Task: estimate the r²SCAN result for Hf4InN (P2/m).
Answer: bulk modulus K 137 GPa

Q: What does r2SCAN+rVV10 give for beta-GaO(OH) (Pmn21)?
A: The bulk modulus K is 163 GPa.

Q: What does r²SCAN give for B2 CoFe (No. 221)?
A: The bulk modulus K is 201 GPa.
In experiments on CoFe (Pm-3m), the bulk modulus is 188 GPa (300 K).

Task: estimate the r2SCAN+D4 result for Bi2AsSe2 (No. 12).
Answer: bulk modulus K 33 GPa

Q: What does r²SCAN give for MoW7Ta24 (No. 225)?
A: The bulk modulus K is 226 GPa.

Task: estimate the r2SCAN+rVV10 result for Ni2ZrCaAs2 (No. 194).
Answer: bulk modulus K 112 GPa

Task: estimate the r²SCAN result for Y7Zr8TiN16 (P-1).
Answer: bulk modulus K 214 GPa

Task: estimate the r²SCAN result for ZrMgF6 (No. 225).
Answer: bulk modulus K 81 GPa

Task: estimate the r²SCAN result for SnCuTi (No. 186).
Answer: bulk modulus K 102 GPa

Q: What does r²SCAN give for Zr6FeTe2 (P-62m)?
A: The bulk modulus K is 115 GPa.

Q: What does r2SCAN+U give for VSbO5 (No. 62)?
A: The bulk modulus K is 117 GPa.

Q: What does r2SCAN+U give for Ga4Mn13Ge2Sb2O28 (No. 12)?
A: The bulk modulus K is 137 GPa.